Calculated properties

When CaMgV2O7 (P21/c) is measured, the volume is 12.36 Å³/atom (diffraction). the calcium magnesium vanadium oxide CaMgV2O7 (C2) was studied in r²SCAN, where its volume equals 13.2 Å³ per atom.

the cesium titanium vanadium fluoride Cs4TiVF10 (C2/m) was studied in GGA-PBEsol, where its density equals 4.201 g/cm³, its mean distance to the nearest neighbour equals 2.184 Å, its lattice constant a equals 7.811 Å, its lattice constant b equals 12.09 Å, its lattice constant c equals 7.808 Å and its β of the conventional cell equals 118.4 °.

Hg3ZnS4 (Amm2) was studied in SOGGA11, where its volume equals 26.7 Å³ per atom.

Within r²SCAN, the copper tungsten sulfide CuWS4 (P2/c) is found to have a density of states within about 0.4 eV of the Fermi level of 0.476 states/eV per atom.

Within r2SCAN+D3(BJ), Ti2Se3Te (P-6m2) (-1.2% uniaxial strain along [0001]) is found to have a density of states within about 0.4 eV of the Fermi level of 0.546 states/eV per atom, an energy relative to the unstrained cell of 0.567 meV/atom and a uniaxial stress, positive in tension of -0.477 GPa.

the lead cadmium tin telluride Pb3CdSnTe5 (R3m) (+0.8% biaxial strain in the (0001) plane) was studied in HSE, where its calculated band gap equals 0.82 eV.

Within PBE0@PBE, the indium aluminum antimonide InAl2Sb3 (Imm2) (+0.75% shear strain between [010] and [100]) is found to have a calculated band gap of 2.00 eV.

Within PET-MAD-S 1.6 (machine-learned potential), SrB2S4 (Cccm) is found to have an elastic Debye temperature of 401.0 K.

PdCoO2 delafossite (+4.5% shear strain between [1-100] and [0001]) was studied in GGA-PBEsol, where its density of states within about 0.2 eV of the Fermi level equals 0.167 states/eV per atom, its mean Fermi velocity equals 5.146 10⁵ m/s, its energy relative to the unstrained cell equals 3.913 meV/atom and its shear stress equals 2.771 GPa.

Within DFT-LDA, the Nb-Co-Al compound Nb2Co4Al3 (P-3m1) is found to have a calculated band gap of 0.00 eV.

Within GGA-PBEsol, the Ca-Pd-Cu compound Ca3PdCu (P2_1/m) is found to have an energy of formation of -0.33 eV per atom.

Within r²SCAN, W2Si3Ge (Amm2) is found to have a density of states within about 0.2 eV of the Fermi level of 0.302 states/eV per atom.

Within PET-OMat-S (machine-learned potential), the strontium iron rhodium arsenide SrFeRhAs2 (F222) (F222 order) is found to have a volume of 19.4 Å³ per atom.

C4H16Cl6N2Pt (Immm) was studied in optB88-vdW, where its calculated smallest direct gap equals 2.286 eV.

Ti5Co6Cu (Immm) (+3% uniaxial strain along [001], other dimensions held) was studied in r²SCAN, where its mean distance to the nearest neighbour equals 2.496 Å, its shortest distance from Ti to its first shell of neighbours equals 2.452 Å and its longest distance from Ti to its first shell of neighbours equals 3.071 Å.

Within GGA-PBEsol, LiCdInTe2Se (P1) (P1 order with 50% unlike pairs) is found to have an energy relative to the Cm order of 26.58 meV/atom.

the scandium tantalum oxide ScTa3O9 (Pnma) was studied in GGA-PBEsol, where its lowest optical phonon at the zone centre (negative if imaginary) equals 41.11 cm⁻¹, its mean electronic relative permittivity equals 5.901 and its long-wavelength refractive index (mean over directions) equals 2.429.

the chromium silicide Cr5Si (Cmmm) was studied in SevenNet-l3i5 (machine-learned potential), where its energy of formation equals -0.16 eV per atom.

TlAlW2O8 (P-3m1) was studied in MACE-MPA-0 (machine-learned potential), where its volume equals 17.5 Å³ per atom.

Within HLE17, the Co-Ag-Al compound Co3AgAl4 (P4/mmm) (at 3 GPa) is found to have a density of states within about 0.2 eV of the Fermi level of 0.502 states/eV per atom.

Sc3BiSe2 (Immm) was studied in r²SCAN, where its volume equals 22.7 Å³ per atom.

the rubidium potassium ytterbium sulfide RbK2Yb3S6 (C2/m) was studied in SevenNet-l3i5 (machine-learned potential), where its energy of formation equals -1.32 eV per atom.

Within r²SCAN, the Zr-Sn compound Zr2Sn (P6_3/mmc) (on the lattice of Ti2Sn) is found to have a shear modulus (Hill average) of 101.3 GPa, a Young's modulus (Hill average) of 265.4 GPa, an elastic constant C11 of 399.3 GPa, an elastic constant C12 of 204.4 GPa, an elastic constant C13 of 114.1 GPa and an elastic constant C33 of 430.7 GPa.

Within HSE, Ag2Al (Pmmn) (-1.5% biaxial strain in the (001) plane) is found to have a calculated band gap of 0.00 eV.